* Cd2SeTe [P3m1], at 4 GPa: LDA volume 28.2 Å³ per atom
* PdSi₄ [Ccce]: GGA-PBEsol volume 15.0 Å³ per atom
* Sr2Ag2CTe [P-6m2]: GGA-PBE volume 25.5 Å³ per atom
* cubic perovskite barium bismuth oxide: SevenNet-0 (machine-learned potential) volume 17.4 Å³ per atom [observed: BaBiO3 (C2/m): volume = 16.51 Å³/atom (diffraction)]
* beta-bismuth(I) iodide, -0.5% biaxial strain in the (100) plane: PET-OMAD-S+D3(BJ) (machine-learned potential) volume 35.5 Å³ per atom [observed: unstrained BiI (C2/m): volume = 39.78 Å³/atom (diffraction)]
* ZrTaNbN3 [C2/m]: LDA volume 10.8 Å³ per atom
* Pt₅W₂Ta₃ [P4/mmm], -0.75% biaxial strain in the (001) plane: GGA-PBEsol volume 15.4 Å³ per atom
* GeSc₂Te₄ [I-4m2], at 4 GPa: LDA volume 25.6 Å³ per atom
* NiLi₂F₅ [C2/c]: PBE+U volume 10.4 Å³ per atom
* Mn2PdZn [P4/mmm], +1.2% biaxial strain in the (001) plane: GGA-PBE (remark: not the ground state) volume 14.8 Å³ per atom
* SnMgO₂ [P4mm]: PBE+D3(BJ) volume 17.1 Å³ per atom
* Al₃In₃N₅P [P3m1], +0.75% biaxial strain in the (0001) plane: PET-MAD-S 1.6 (machine-learned potential) volume 14.5 Å³ per atom
* HgLi₂I₄ [I-4]: r²SCAN (remark: doubtful) volume 37.0 Å³ per atom
* NiMn₂O₃ [P-3m1]: rigid-ion Morse (force field) volume 10.3 Å³ per atom
* InTl₂I₃ [Cmmm], at 4.5 GPa: GGA-PBEsol volume 30.6 Å³ per atom
* CoTm₆Si₂S₁₄ [P3]: GGA-PBE volume 20.1 Å³ per atom
* GeSi₂ [P-3m1], -1% biaxial strain in the (0001) plane: GGA-PBEsol volume 20.5 Å³ per atom
* NbP2 [C2/m]: GGA-PBEsol volume 15.6 Å³ per atom
* ZnHgCuO₃ [Cm], at 8 GPa: RPBE volume 11.5 Å³ per atom
* 2H-gallium(III) antimonide: AM05 volume 28.7 Å³ per atom
* GeTa₂C₂Sn [P3m1]: LDA volume 16.4 Å³ per atom
* FeCo3S8 [R-3], +1% biaxial strain in the (0001) plane: GGA-PBE volume 13.9 Å³ per atom
* L12 SnMg₃: GGA-PBEsol volume 22.0 Å³ per atom
* AlTi₃Co₄ [Im-3m]: MACE-MPA-0 (machine-learned potential) volume 12.7 Å³ per atom